[DFT-HSE06] SnHgTl2Se4 [I-42m]: theoretical E_g (direct) = 1.30 eV, volumetric mass density = 7.39 g/cm³, energy above the convex hull of competing phases = 0 meV per atom; vs experiment: band gap = 1.26 eV, density = 7.7871 g/cm³ (tetragonal, X-ray density)
[DFT-r2SCAN] CrNb4Si3 [I4/mcm]: bulk elastic modulus = 187 GPa
[HSE06+D3] AgHoBaS3 [C2/m] (remark: 4f levels left out): theoretical band gap = 1.7 eV
[r2SCAN+U] FeAlO5P [P21/c] (remark: the magnetic order is undecided): largest site-resolved magnetic moment = 3.41 Bohr magnetons, net magnetization = 0.00 T, energetic preference for ferromagnetism over the lowest-lying alternative ordering = 0.0 meV per magnetic atom
[B3LYP] Al7MnCu8O16 [C2/m]: theoretical band gap = 2.5 eV
[r2SCAN+rVV10] orthorhombic dirubidium molybdate [Pnma]: volumetric mass density = 3.99 g/cm³, energy above the convex hull of competing phases = 7 meV per atom, E_coh = 5.01 eV per atom; vs experiment: density = 3.831 g/cm³ (II, orthorhombic, Pmcn setting, X-ray powder diffraction)
[r2SCAN+U+rVV10 with independent particles and HSE06's gap, at long wavelengths] Mo7CrBr16Cl8 [Cm], gap: HSE06, wavelength: 589, thickness: 500: n(0) (IPA) = 2.10, static birefringence Δn (IPA) = 0.196
[DFT-r2SCAN] Be3Co4V [P4/mmm] (remark: 59% if the elements aren't told apart): Wulff area fraction of the main facet family = 38 %
[DFT-r2SCAN] MoTiS3 [P21/m]: enthalpy of formation = -1.2 eV per atom
[DFT-r2SCAN] Ni5ZrB2 [P21/m]: theoretical band gap = 0.0 eV
[r2SCAN+rVV10] K2TeSe2 [Cmc21], neutral Te vacancy: change in total supercell magnetisation on introducing a vacancy = 0.00 Bohr magnetons
[HSEsol] Ga8HgMg15Ag8Te32 [I-4]: bandgap calculated with spin–orbit coupling (SOC) = 1.78 eV, volumetric mass density = 5.01 g/cm³, energy above the convex hull of competing phases = 12 meV per atom
[HSE06 with spin-orbit coupling where it matters, at 300 K] ordered Hg0.2Zn0.8S [I-4]: HSE06 hole DOS mass = 1.54 mₑ
[a search for hops corrected in HSE06 (with a learned potential, which alone relaxed some or all structures)] AlTaO4 [Pbcn] (remark: here with no correction for the supercell's size): O vacancy migration barrier for 3D diffusion (HSE06) = 1.97 eV
[r2SCAN+rVV10] In2Hg3Se6 [R3]: enthalpy of formation = -0.4 eV per atom
[r2SCAN+rVV10] Tl8Ba (20-3) surface [I4/mmm]: surface energy per unit area = 0.5 J m⁻²
[DFT-r2SCAN] Pd5AgS8 [F-43m]: net magnetic moment μ = 0.0 Bohr magnetons per atom
[HSE06+D3] germanium diarsenide [Pbam]: net magnetic moment μ = 0.0 Bohr magnetons per atom
[HSE06+TS (on r2SCAN+D4's structures)] lithium tellurite [C2/c], scheme: MBD-FI, parts: layers (remark: unreliable with an alkali metal): exfoliation energy per unit area (HSE06+TS-vdW) = 52.3 meV Å⁻²
[r2SCAN+rVV10] Sc5C [R-3m] (remark: the magnetic order is undecided): largest site-resolved magnetic moment = 0.66 Bohr magnetons, net magnetization = 0.21 T, magnitude of the spin polarisation P at the Fermi energy = 6 %, energetic preference for ferromagnetism over the lowest-lying alternative ordering = 2 meV per magnetic atom
[DFT-r2SCAN] Pd5ErSi [P4/mmm]: volumetric mass density = 10.74 g/cm³, energy above the convex hull of competing phases = -19 meV per atom, DOS(E_F) = 0.14 per eV per atom
[DFT-HSE06] pyrochlore scandium pyrosilicate: theoretical band gap = 5.7 eV
[r2SCAN+rVV10] Pu2PCl2 [R-3m]: volumetric mass density = 7.41 g/cm³, energy above the convex hull of competing phases = 45 meV per atom, E_coh = 4.70 eV per atom, DOS(E_F) = 0.53 per eV per atom
[DFT-r2SCAN] monoclinic copper oxoselenite: enthalpy of formation = -0.8 eV per atom
[DFT-r2SCAN] BeLiNaF4 [Pnma]: G = 25 GPa, Young modulus = 63 GPa
[DFT (LDA)] V8C7 [P4332], isolated As solute atom: C-site substitutional solution enthalpy of As = 3.76 eV, solution energy of As on the C site at saturation = 3.92 eV, change in supercell volume on replacing one carbon atom with arsenic = 12.7 Å3
[the study of a defect (r2SCAN+rVV10, against HSE06's band edges)] TlAgPbAs2S5 [P-1], Sn on As's site: defect formation energy for a midgap Fermi level, minimized over the allowed atomic chemical potentials = 0.72 eV
[DFT-HSE06] CsLaZnTe3 [Cmcm]: enthalpy of formation = -1.4 eV per atom
[DFT-r2SCAN] In3Ag4K2 [C2/m]: net magnetic moment μ = 0.0 Bohr magnetons per atom
[DFT-r2SCAN] CdW5B18 [P3m1]: net magnetic moment μ = 0.0 Bohr magnetons per atom
[DFT-r2SCAN] Sc2YTe [Cmcm]: volumetric mass density = 4.96 g/cm³, energy above the convex hull of competing phases = 46 meV per atom, E_coh = 4.34 eV per atom, DOS(E_F) = 0.77 per eV per atom
[r2SCAN+U] VMgBiO5 [P21/c]: net magnetic moment μ = 0.0 Bohr magnetons per atom